[r²SCAN] Ni3BiSb2Te [P3m1, No. 156]: net magnetic moment = 0.00 μB per atom
[HSE06] Rb2SnTeO6 [R3, No. 146]: calculated band gap = 4.24 eV
[PBEsol] Pt3Cu2Ga [P6_3/mcm, No. 193]: volume = 13.8 Å³ per atom
[r²SCAN+U] LaCoO3 (lanthanum cobaltate) [R-3c, No. 167]: formation energy = -2.55 eV per atom [expt.: formation enthalpy -1232 kJ/mol (powder, 298.15 K, acid solution calorimetry)]
[r²SCAN] MnClF [Pmmn, No. 59], bands: r2scan: width W of the frontier d bands = 2.65 eV, strongest hopping in the frontier d bands = 0.266 eV, spread of the frontier d orbitals' levels = 1.90 eV
[r²SCAN+rVV10] TlSe-type thallium indium telluride: density = 7.23 g/cm³, energy above competing phases = -82 meV/atom, cohesive energy = 2.96 eV/atom
[DD-r²SCANH] ScOCl (scandium oxide chloride) [R-3m, No. 166]: calculated band gap = 6.40 eV
[r²SCAN+U, harmonic] 2H-strontium nickelate: lowest optical phonon at Γ (negative if imaginary) by r2SCAN+U = -46 cm⁻¹, highest phonon at Γ without the LO shift by r2SCAN+U = 679 cm⁻¹, lowest phonon among the waves that double the cell (negative if imaginary) by r2SCAN+U = -68 cm⁻¹, most imaginary phonon (negative, or 0 if there is none) by r2SCAN+U = -68 cm⁻¹, top of the phonon spectrum by r2SCAN+U = 690 cm⁻¹
[r²SCAN] Ca4PtO6 [C2/m, No. 12]: density = 4.98 g/cm³, cohesive energy = 5.32 eV/atom
[r²SCAN] Si: silicon with 1 As added and 3 Si removed, in charge state −1, structure 8591b3: energy from the start = -1.14 eV
[r²SCAN] NpRh2Ge2 [I4/mmm, No. 139]: density = 10.91 g/cm³, energy above competing phases = -68 meV/atom, cohesive energy = 5.43 eV/atom, states at Fermi level = 0.45 per eV per atom
[the study of a defect (r²SCAN, against HSE06's band edges, with one trapped carrier's self-interaction removed)] InAlS3 [C2/m, No. 12], substitutional P on the S site (P_S): defect's formation energy in mid-gap, under the growth that favours it = 1.38 eV, peak energy of the acceptor's emission = 0.75 eV, defect's classical barrier to capture = 0.17 eV